Simulation summary

formula; space group; case; functional; remark; result; measured
monoclinic C4H9NO4Se; Pc; external pressure of 2 GPa; HISS; -; calculated bandgap energy 5.7 eV; -
monoclinic Mo4Te7Se; Cm; (100)-plane biaxial strain: -3.6%; r2SCAN; doubtful; hole effective mass m_h* harmonically averaged over directions 0.876 m₀; -
tetragonal U2OsC2; I4/mmm; (001)-plane biaxial strain: +3.6%; PBEsol; without LO-TO splitting; top zone-centre optical mode 670 cm^-1; -
tetragonal Rh8Fe; I4/mmm; -; r2SCAN; doubtful: it includes the strain energy of another functional's geometry; ΔE_f 0.0 eV atom⁻¹; -
monoclinic MgTa2O6; C2/m; with the lattice vectors of MgV2O6; HSE06; -; calculated bandgap energy 5.9 eV; MgTa2O6 (P42/mnm): optical gap 4.28 eV (at an unstated temperature, from the absorption edge in transmission, on a single crystal)
MgCu2SiS4; I-42m; -; LDA; -; "C13 76.72 GPa; C33 108.0 GPa; C44 39.58 GPa; ν_H 0.353; longitudinal wave velocity of the polycrystalline aggregate 6.071 km/s; polycrystalline shear wave velocity 2.891 km/s"; -
RbAsF4; C2; -; rev-vdW-DF2; doubtful: it includes the strain energy of another functional's geometry; ΔE_f -2.4 eV atom⁻¹; -
Al6SbAs5; R3; -; LC-ωPBE; -; calculated bandgap energy 6.4 eV; -
tetragonal Ta7Pt; I4/mmm; -; PBEsol; -; ΔE_f -0.2 eV atom⁻¹; -
orthorhombic InSeCl; Pmmn; -; MS1; doubtful: it includes the strain energy of another functional's geometry; ΔE_f -0.8 eV atom⁻¹; -
monoclinic Sr2Pb2Mg2P2BiSb; Cm; -; HSE06; doubtful: it includes the strain energy of another functional's geometry; ΔE_f -0.6 eV atom⁻¹; -
MnPt5; Cmmm; -; LDA; -; "electronic DOS in a window of about ±0.2 eV centered on the Fermi energy 1.129 states/eV per atom; spin polarisation of the electronic states near the Fermi level 26.05 %; largest on-site spin moment 3.446 μ_B"; -
Ga3Se2S; P3m1; at 8 GPa; PET-MAD-S 1.6+D3(BJ) (machine-learned potential); -; volume 20 Å³/atom; -
tetragonal In2PSb; P-4m2; -; r2SCAN; -; "lattice parameter a 5.477 Å; c lattice constant 3.243 Å; volumetric mass density 6.527 g/cc; mean nearest-neighbour distance 2.825 Å; min. In–1NN distance 2.769 Å; maximum first-shell bond length around indium 3.411 Å"; -
KAu3S2; R-3m; -; MACE-MPA-0 (machine-learned potential); -; volume 23 Å³/atom; -
trigonal ZrGe2O6; P-31m; -; r2SCAN; -; volume 10 Å³/atom; -
monoclinic AgCu7O4; C2/m; -; AM05; -; calculated bandgap energy 0.5 eV; -
orthorhombic Al5Ga3N8; C222; +0.75% strain applied along the [100] axis; mBJ; -; average electron effective mass 0.37 m₀; -
tetragonal RhNi3Cu4; I4/mmm; external pressure of 15 GPa; SevenNet-0 (machine-learned potential); -; volume 11 Å³/atom; -
cubic ZrCu4Cd; F-43m; with the lattice vectors of ZrCu4Zn; r2SCAN; -; incompressibility 182 GPa; -
KBiSe2; P4/mbm; -; r2SCAN; -; volume 30 Å³/atom; KBiSe2 (R-3m): volume 30.22 Å³/atom (298 K, diffraction)
monoclinic WPO4F; C2/c; under biaxial strain of +2% in the (001) plane, other dimensions fixed; r2SCAN; -; "electronic DOS in a window of about ±0.4 eV centered on the Fermi energy 0.695 states/eV per atom; energy relative to the unstrained structure 4.345 meV atom⁻¹; average of the two in-plane principal stresses (tension taken as positive) 3.129 GPa"; -
tetragonal MnN; I4/mmm; (001)-plane biaxial strain: -1%; PBEsol+SOC; -; "electronic DOS in a window of about ±0.4 eV centered on the Fermi energy 0.578 states/eV per atom; largest on-site spin moment 2.852 μ_B; maximum absolute site-resolved orbital moment m_orb 0.004 μ_B"; unstrained MnN (θ, tetragonally distorted rocksalt, I4/mmm): ordered moment 3.3 μB (for Mn, 298 K, neutron powder diffraction)
hexagonal YPO4; P6222; -; PBEsol; -; ΔE_f -2.9 eV atom⁻¹; -